DFT results

* rock-salt MgO: HSE06@PBE computed band-gap energy 6.52 eV; vs lab value: band gap 7.8 eV (direct)
* CaGaC (P4/nmm): r²SCAN DOS near EF (about ±0.2 eV) 0.767 states/eV per atom, direction-averaged ωp 4.010 eV, ωp (basal plane) 4.754 eV, unscreened plasma frequency along c 1.746 eV, orientationally averaged ρλ figure of merit 11.98 10⁻¹⁶ Ω m², (ρλ)_ab 8.725 10⁻¹⁶ Ω m²
* nickeline (NiAs): revPBE computed band-gap energy 0.00 eV; vs lab value: band gap 0 eV (niccolite, metallic, no gap)
* beta-ZrNCl, at 6 GPa: PBE+D3(BJ) a-axis lattice constant 3.555 Å, unit-cell parameter c 25.92 Å, mass density 4.941 g/cm3, average nearest-neighbour interatomic distance 2.304 Å, shortest Cl nearest-neighbour distance 2.708 Å, longest Cl–neighbour distance in the first coordination sphere 3.025 Å; vs lab value: ZrNCl (R-3m) at ambient pressure: a = 3.605, c = 27.672 Å (single crystal, single-crystal X-ray diffraction)